First-principles data

At the GGA-PBEsol level, HfSiGe2O8 (space group Cmmm) (remark: without LO-TO splitting) shows an ω_max(Γ) of 853 1/cm.

According to PET-OMAD-S (machine-learned potential), CoAsTe (space group Pmn21) (remark: without LO-TO splitting) has an ω_max(Γ) of 283 1/cm.

According to GGA-PBEsol, PbZn3TeSe3 (space group Pm) (remark: without LO-TO splitting) has an ω_max(Γ) of 222 1/cm.

At the vdW-DF3-opt1 level, AuAlSiSe4 (space group I-4) (remark: without LO-TO splitting) shows an ω_max(Γ) of 412 1/cm.

At the GGA-PBEsol level, Pd5Hf (space group Cmmm) (with the lattice vectors of Pd5Zn) (remark: without LO-TO splitting) shows an ω_max(Γ) of 240 1/cm.

According to GGA-PBEsol, Ti2RhAl5 (space group Cmmm) (remark: without LO-TO splitting) has an ω_max(Γ) of 378 1/cm.

Experiment gives unstrained CdAl2S4 (I-4) a highest zone-centre phonon of 449 cm⁻¹ (single crystal, Raman scattering). At the MACE-MPA-0+D3(BJ) (machine-learned potential) level, CdAl2S4 (space group R-3m) (with the lattice vectors of MgAl2S4) (remark: without LO-TO splitting) shows an ω_max(Γ) of 569 1/cm.

At the PET-OMat-S (machine-learned potential) level, AgF (space group P63/mmc) (+1.2% biaxial strain in the (0001) plane) (remark: without LO-TO splitting) shows an ω_max(Γ) of 289 1/cm.

At the PET-OMat-S+D3(BJ) (machine-learned potential) level, RbAgS (space group P63/mmc) (remark: without LO-TO splitting) shows an ω_max(Γ) of 204 1/cm.

According to PET-OMAD-S (machine-learned potential), ScMg2Sb (space group P4/mmm) (remark: without LO-TO splitting) has an ω_max(Γ) of 272 1/cm.

At the r²SCAN level, CaLa2VO6 (space group R-3) (remark: without LO-TO splitting) shows an ω_max(Γ) of 692 1/cm.

According to GGA-PBEsol, Na2Pd3O4 (space group Immm) (-2% uniaxial strain along [001]) (remark: without LO-TO splitting) has an ω_max(Γ) of 568 1/cm.

According to GGA-PBEsol, ordered Ga0.2Sc0.4In0.4N (space group C2/m) (remark: without LO-TO splitting) has an ω_max(Γ) of 600 1/cm.

At the SevenNet-0 (machine-learned potential) level, Ag3In2GaTe6 (space group C2) (remark: without LO-TO splitting) shows an ω_max(Γ) of 175 1/cm.

Experimentally, unstrained WSnO4 (Pnna) has a highest zone-centre phonon of 778 cm⁻¹ (powder, micro-Raman spectroscopy). At the r²SCAN level, WSnO4 (space group Pnna) ((001) biaxial strain, ε = +1%) (remark: without LO-TO splitting) shows an ω_max(Γ) of 972 1/cm.

At the PET-MAD-S 1.6 (machine-learned potential) level, Cs2AuAs (space group Cmcm) (remark: without LO-TO splitting) shows an ω_max(Γ) of 200 1/cm.

At the MACE-MPA-0 (machine-learned potential) level, WAlO4 (space group Cmmm) (remark: doubtful: it relaxed to a cell whose proportions differ from the given one's by over 8%; without LO-TO splitting) shows an ω_max(Γ) of 757 1/cm.

According to HSE, Sc2TiN (space group Immm) (remark: without LO-TO splitting) has an ω_max(Γ) of 553 1/cm.

At the HISS level, TiCoAl (space group I4mm) (remark: without LO-TO splitting) shows an ω_max(Γ) of 385 1/cm.

According to r²SCAN, GdIr2Ga2 (space group I4/mmm) (+2% axial strain in the [001] direction) (remark: without LO-TO splitting) has an ω_max(Γ) of 253 1/cm.

At the optB88-vdW level, HfSn2S6 (space group R-3) (1 GPa) (remark: without LO-TO splitting) shows an ω_max(Γ) of 323 1/cm.

According to r2SCAN+rVV10, HfMoS3Te (space group P3m1) (remark: without LO-TO splitting) has an ω_max(Γ) of 347 1/cm.

According to r2SCAN+D3(BJ), ordered CuSn0.5Ge0.5O3 (space group Pmm2) (remark: not the ground state; without LO-TO splitting) has an ω_max(Γ) of 795 1/cm.

According to EAM (force field), Co2Pt2NiAl (space group P4mm) (remark: doubtful: it relaxed to a cell whose proportions differ from the given one's by over 8%; without LO-TO splitting) has an ω_max(Γ) of 289 1/cm.

According to HSE, Cu3Au-type PdCu3 (1.5 GPa) (remark: without LO-TO splitting) has an ω_max(Γ) of 233 1/cm.

According to GGA-PBEsol, KLiCdSe2 (space group I-4m2) (remark: without LO-TO splitting) has an ω_max(Γ) of 320 1/cm.

At the EAM (force field) level, MgAg2Cu (space group I4/mmm) (-2.4% biaxial strain in the (110) plane) (remark: without LO-TO splitting) shows an ω_max(Γ) of 333 1/cm.

At the r2SCAN+D3(BJ) level, C2ZnN2S2 (space group P21/c) (remark: without LO-TO splitting) shows an ω_max(Γ) of 2167 1/cm.

At the PET-OMAD-S (machine-learned potential) level, Cu3AsSe4 (space group I-42m) (+0.8% uniaxial strain along [001]) (remark: without LO-TO splitting) shows an ω_max(Γ) of 224 1/cm.

According to r²SCAN, MgCdZnS3 (space group R3m) (-1% axial strain in the [11-20] direction) (remark: without LO-TO splitting) has an ω_max(Γ) of 367 1/cm.

At the r²SCAN level, MgHfIrTl (space group F-43m) (remark: without LO-TO splitting) shows an ω_max(Γ) of 273 1/cm.

According to GGA-PBEsol, Pd3CuGa2 (space group P4/mmm) (remark: without LO-TO splitting) has an ω_max(Γ) of 206 1/cm.